{"compound": "Ag2GeS3", "space_group": "Cmc21", "method": "HSE06+D3", "computed smallest direct gap [eV]": 1.95, "computed fundamental gap including spin–orbit effects [eV]": 1.76, "calculated density [g/cm3]": 4.94, "E_compound − E_competing phases [meV/atom]": 8, "experimental value": "smallest direct gap = 2.13 eV (powder, UV-vis diffuse reflectance), band gap = 1.98 eV (optical absorption edge), density = 4.828 g/cm³ (orthorhombic, calculated from lattice parameters, X-ray)"}
{"compound": "Ag2In2GeSe6", "space_group": "Cc", "method": "r²SCAN+rVV10", "calculated density [g/cm3]": 5.73, "E_compound − E_competing phases [meV/atom]": 7, "cohesive energy E_c [eV per atom]": 3.34}
{"compound": "Er2Ni2Al", "space_group": "Immm, no. 71", "method": "r2SCAN meta-GGA", "calculated density [g/cm3]": 8.84, "E_compound − E_competing phases [meV/atom]": -10, "electronic density of states at the Fermi level N(E_F) [per eV per atom]": 0.54}
{"compound": "melilite-type Sr2MgGe2O7", "method": "HSE06 hybrid DFT", "magnetic moment per atom [μB/atom]": 0.00}
{"compound": "PbS2", "space_group": "I4/mcm", "method": "r2SCAN meta-GGA", "atomic volume [Å^3/atom]": 23.9}
{"compound": "beta-NbPt3", "system": "(201) face", "method": "r2SCAN meta-GGA", "work function Φ [eV]": 5.02}
{"compound": "AsSe2", "space_group": "C2, no. 5", "method": "r²SCAN+rVV10", "percentage area of the main crystallographic form in the equilibrium habit [%]": 50}
{"compound": "antiperovskite Ca3BiN", "space_group": "Pm-3m", "method": "r2SCAN meta-GGA", "magnetic moment per atom [μB/atom]": 0.00}
{"compound": "PbP7", "space_group": "P21/c", "method": "r2SCAN meta-GGA", "formation energy [eV per atom]": -0.05}
{"compound": "RuAl4", "space_group": "P-421c, no. 114", "system": "(102) face", "method": "r2SCAN meta-GGA", "work function Φ [eV]": 4.34}
{"compound": "Zn2SnGeAs4", "space_group": "I-4, no. 82", "method": "r²SCAN+rVV10", "magnetic moment per atom [μB/atom]": 0.00}
{"compound": "MnFe2Ga3", "space_group": "P4/mmm, no. 123", "system": "(103) face", "method": "r2SCAN meta-GGA", "work function Φ [eV]": 4.55}